DFT results

## Sr2HfZrO6 (P4/mmm)
HSE06@PBE results
calculated energy band gap: 5.31 eV

## TiZr2SiO8 (I-4)
GGA-PBEsol results
remark: doubtful
hole effective mass (harmonic mean over directions): 2.314 m_0

## GaSBr, 2D sheet, -0.5% in-plane biaxial strain
GGA-PBEsol results
electron band mass: 0.63 m_0

## C54 TiSi2 (Fddd), +2% uniaxial strain along [010]
GGA-PBEsol results
average DOS within approximately ±0.2 eV of the Fermi level: 0.370 states/eV per atom
energy difference ΔE with respect to the unstrained lattice: 4.974 meV atom⁻¹
σ_uniaxial (tensile > 0): 6.175 GPa

## AgInSn2 (P-6m2)
DFT-LDA results
remark: doubtful
average DOS within approximately ±0.2 eV of the Fermi level: 0.446 states/eV per atom

## Pt3Ni3GeSi2 (I-4m2), +1.5% biaxial strain in the (001) plane
r²SCAN results
average DOS within approximately ±0.2 eV of the Fermi level: 0.362 states/eV per atom

## Ga4Se3S (P3m1)
optB88-vdW results
average volume per atom: 25.1 Å³ per atom

## WSeTe (P-6m2), (0001) biaxial strain, ε_∥ = +3%, ε_⊥ = 0
GLLB-SC results
electron band mass: 0.42 m_0

## YVN2Br2 (R3m), pressurized to 1.5 GPa
PET-OMAD-S+D3(BJ) (machine-learned potential) results
average volume per atom: 16.5 Å³ per atom

## MoSSe (P-3m1)
DFT-LDA results
average volume per atom: 18.2 Å³ per atom

## NiSi (Pmmn), pressurized to 4 GPa
GGA-PBEsol results
average DOS within approximately ±0.2 eV of the Fermi level: 0.268 states/eV per atom
average Fermi velocity: 5.955 10⁵ m/s

## BaPbSn2O6 (Amm2), +1% isotropic strain within the (001) plane
GGA-PBE results
calculated energy band gap: 0.48 eV

## LiPtInPb (F-43m)
PET-OMat-S (machine-learned potential) results
enthalpy of formation: -0.32 eV/atom

## In3GaP4 (Pmm2), +1.5% biaxial strain in the (001) plane
HSE06@PBE results
calculated direct gap E_g,dir: 1.401 eV
experiment: In0.75Ga0.25P (P63mc): band gap = 1.6 eV (nanostructure, 10 K, photoluminescence assigned to band-to-band emission)

## Al3As2P (P3m1)
GW (G0W0 from PBE) results
calculated direct gap E_g,dir: 2.886 eV

## fluorite ZrO2
GW (G0W0 from PBE) results
calculated energy band gap: 4.73 eV
experiment: band gap = 5.8 eV (cubic fluorite, indirect)

## ZrTi2FeNi2 (P21/m), +1% biaxial strain in the (001) plane
GGA-PBEsol results
unit-cell edge length a: 3.025 Å
unit-cell parameter b: 4.143 Å
c-axis lattice parameter: 13.52 Å
density: 7.078 g/cm^3
average nearest-neighbour interatomic distance: 2.482 Å
minimum first-shell distance around Fe: 2.512 Å

## Y3Sc2InN6 (P3m1), +1% biaxial strain in the (0001) plane, other dimensions held
GGA-PBE results
hole effective mass (harmonic mean over directions): 0.596 m_0
energy difference ΔE with respect to the unstrained lattice: 3.308 meV atom⁻¹
mean in-plane stress (negative in compression): 4.077 GPa

## Sc2GaIn3N6 (Cm), -2% biaxial strain in the (100) plane
GGA-PBEsol results
remark: doubtful
hole effective mass (harmonic mean over directions): 0.476 m_0

## AuCoAs (P-62m), pressurized to 7.5 GPa
GGA-PBEsol results
calculated energy band gap: 0.00 eV

## TiO2(B), +0.75% axial strain in the [010] direction
GFN1-xTB (tight binding) results
calculated direct gap E_g,dir: 2.115 eV
experiment: unstrained TiO2 (anatase, I41/amd): smallest direct gap = 3.5 eV

## beta-quartz SiO2, -0.75% isotropic strain within the (10-10) plane
PBE+D3(BJ) results
electron band mass: 0.52 m_0
experiment: SiO2 (amorphous): electron mass = 0.5 m_e (film, tunnelling effective mass, thermally grown thin oxide, Fowler-Nordheim tunnelling)

## SiTeO4 (Cmmm)
GGA-PBEsol results
enthalpy of formation: -1.64 eV/atom

## IrPd2NiGe2 (P-4m2), +2.4% axial strain in the [100] direction
r²SCAN results
average volume per atom: 14.7 Å³ per atom